Formula  Space group  Theory  Volume [Å³ per atom]  measured
Fe5As4  Imm2, orthorhombic  DFT-PBEsol  13.0  -
Zr4C2PSe  P-6m2  DFT-r2SCAN  16.2  -
CaAl2O4  P2_1/m, monoclinic  rigid-ion Morse (force field)  10.2  CaAl2O4 (P21/c): volume 12.73 Å³/atom (diffraction)
AsPTe3  C2/m  r2SCAN+D3(BJ)  27.1  -
Co2Ni2PdSi10  Imm2, orthorhombic  GFN1-xTB (tight binding)  14.8  -
Sc2Ge  P4/nmm, tetragonal  MACE-MPA-0 (machine-learned potential)  20.7  -
Mn4Al3  I4/mmm, tetragonal  DFT-r2SCAN  11.8  -
InGa2Sn  P4/nmm, tetragonal  DFT-PBEsol  22.3  -
Mg2ZrSc5Ru4  I4/mmm, tetragonal  PET-MAD-S 1.6 (machine-learned potential)  19.1  -
KMgSbBr4Cl2  C2, monoclinic  DFT-r2SCAN  33.0  -
Cd2AgInS4  Cm, monoclinic  PET-MAD-S 1.6 (machine-learned potential)  25.0  -
In4AlPSb4  Imm2, orthorhombic  DFT-r2SCAN  31.8  -
AgCu  Cmmm, orthorhombic  EAM (force field)  14.5  -
ZrIrSi  Pnma, orthorhombic  r2SCAN+rVV10  15.9  -
PdCuIn2Sn4  P2/m, monoclinic  PET-OMat-S (machine-learned potential)  24.9  -
HfCo6Si6  P6/mmm, hexagonal  DFT-r2SCAN  11.7  -
Au3Ag5  I-4m2, tetragonal  DFT-PBEsol  16.7  -
Zr5Ti3Cd4Au4  Pm, monoclinic  DFT-PBEsol  19.1  -
LaCeInGe2  Cmmm  MACE-MPA-0 (machine-learned potential)  25.6  -
Rb4AlIn2GaAs4O2  P1, triclinic  DFT-PBEsol  25.5  -
RbK3Na2As2  P3m1, trigonal  DFT-HSE06  33.6  -
Pb2SnSeTe2  P3m1, trigonal  PET-MAD-S 1.6 (machine-learned potential)  32.5  -
Zr3Co2Au  P4/mmm, tetragonal  DFT-r2SCAN  17.6  -
GaTaO4  Pna2_1, orthorhombic  DFT-r2SCAN  10.7  -
Cd6S5Se  Cm, monoclinic  PET-OMat-S (machine-learned potential)  26.8  -
BaPb2PdO4  I4/mmm, tetragonal  DFT-r2SCAN  16.8  -
Hg2Zn3STe4  Cm, monoclinic  DFT-r2SCAN  29.3  -
MgMnCu2S4  I-42m, tetragonal  DFT-r2SCAN  19.3  -
Hf2ZrPt3Al3  Amm2  PBEsol+SOC  17.2  -
Cu3Ag2Al4  Imm2, orthorhombic  PET-OMat-S (machine-learned potential)  14.7  -
KRuS3  R-3m, rhombohedral  PET-OMat-S (machine-learned potential)  23.9  -
Zr6C3O2  C2/m, monoclinic  DFT-PBEsol  13.4  -